DFT results

Sc2Hf2N3 (C2/m, #12), (001) surface plane, thickness t = 10.8 Å by HISS -> work function 3.02 eV
ScCoCuIn (F-43m, #216) by PBEsol -> volume per atom 15.1 Å³ per atom
RhPt5 (P4/mmm, #123), (110) surface plane, thickness t = 7.8 Å by r2SCAN -> mean distance to the closest neighbouring atom 2.703 Å, film thickness measured between the outermost atomic centers 5.752 Å, minimum atomic pair distance r_min 2.656 Å
Au4In7Bi (P-43m), neutral Au interstitial, 24-atom cell, from the pure elements by MACE-MPA-0 (machine-learned potential) -> formation enthalpy 0.54 eV
Ni2ZrGe2 (P4/nmm, #129), (100) surface plane, thickness t = 3.8 Å by r2SCAN+rVV10 -> surface formation energy 1.70 J/m²
Hf3Sn2Se5Te5 (P1, #1), neutral Te_{i}, 30 atoms/cell by r2SCAN+D3(BJ) -> mean density of states in a window of roughly ±0.4 eV centred on EF 0.261 states/eV per atom
Cs2PbO2 (P-1, #2) by r2SCAN+rVV10 -> volume per atom 27.6 Å³ per atom
Pb5Se4Te (Immm), (100) surface, 8.7 Å film by r2SCAN -> ionisation energy 4.57 eV
Ba2SrZn3O6 (C2, #5) by HSE06 -> ΔEf -2.12 eV per atom
Ti5Ge3 (P63/mcm), Fe substituting for Ti (8-fold site), 1 in 20 by PBEsol -> mean density of states in a window of roughly ±0.4 eV centred on EF 0.778 states/eV per atom, DOS spin polarization near EF 1.61 %, maximum site-projected spin moment 1.610 μ_B
Ta2VMo3 (P4/mmm, #123), (101) surface plane, thickness t = 9.0 Å by BEEF-vdW -> mean density of states in a window of roughly ±0.2 eV centred on EF 0.885 states/eV per atom
Ni3V2O8 (Cmce), Pt substituting for Ni (site 2 of 2), 1 in 6 by r2SCAN+rVV10 -> calculated max. energy gap near EF 0.716 eV, calculated ε(lowest unoccupied) − ε(highest occupied) 0.477 eV [observed: undoped Ni3V2O8 (Kagome staircase, commensurate antiferromagnetic state, Cmce): band gap 2.35 eV (single crystal, 1.6 K, optical absorption)]
PbGe3Si4C4Sn4 (C2, #5) by SevenNet-0 (machine-learned potential) -> ΔEf 0.46 eV per atom
Sr2Zr3O8 (C2/m, #12) by MACE-MPA-0+D3(BJ) (machine-learned potential) -> Hill shear modulus 36.64 GPa, E_Hill 98.22 GPa, polycrystalline Poisson's ratio ν (Hill average) 0.340, longitudinal wave velocity of the polycrystalline aggregate 5.658 km s⁻¹, S-wave velocity of the polycrystalline material 2.784 km s⁻¹, Debye temperature derived from elastic moduli 372.6 K
KTl4Br5 (Immm, #71), Cl_{Br} (site 1 of 3), 1 of 15 replaced by PET-MAD-S 1.6 (machine-learned potential) -> energy of substitution -0.23 eV
Ir2Rh3NiPt (P-1, #2) by r2SCAN -> volume per atom 13.7 Å³ per atom
In3NP2 (P3m1, #156), neutral V_{N} (site 2 of 2), 36 atoms/cell by HSE06 -> net spin magnetisation per cell 1 μ_B, maximum site-projected spin moment 0.075 μ_B
Nb2V3Al (R-3m), neutral Nb-on-Al antisite, 24-atom cell by vdW-DF2 -> mean density of states in a window of roughly ±0.4 eV centred on EF 1.144 states/eV per atom
Y4Cu3Zn (P4/mmm, #123) by r2SCAN+rVV10 -> mean density of states in a window of roughly ±0.4 eV centred on EF 0.640 states/eV per atom
MgCd3S4 (P3m1, #156), Au_{Cd} (site 1 of 3), 1 of 12 replaced by PBEsol (remark: doubtful: the moment doesn't fit the electron count, so bands are partly filled on this k-mesh) -> net spin magnetisation per cell 0.556 μ_B, maximum site-projected spin moment 0.149 μ_B
rock-salt PbTe (Fm-3m, #225), Rh_{Pb}, 1 of 16 replaced by optB88-vdW (remark: doubtful) -> net spin magnetisation per cell 0.457 μ_B, maximum site-projected spin moment 0.187 μ_B
MgScRh4 (F-43m, #216), neutral V_{Mg}, 24-site supercell, all Δμ = 0 relative to the elemental phases by PBEsol -> formation enthalpy 3.12 eV
MnCu2In (Fm-3m, #225), (110) surface plane, thickness t = 8.6 Å by PBEsol -> surface formation energy 1.33 J/m²
BaHf3N4 (P63/mmc), Cl substituting for N (3-fold site), 1 in 24 by HSE06 -> mean density of states in a window of roughly ±0.4 eV centred on EF 0.231 states/eV per atom